Q: What does r2SCAN+U give for Co1 F1 I4 Y1 in P-42c?
A: The mass per unit volume is 3.93 g/cc and the E_compound − E_competing phases is 46 meV/atom.

Task: estimate the r2SCAN+rVV10 result for Ba3 Cl2 In2 O5 in I4/mmm.
Answer: volume per atom 18.6 Å³ per atom
In experiments on it, the volume is 18.64 Å³/atom (diffraction).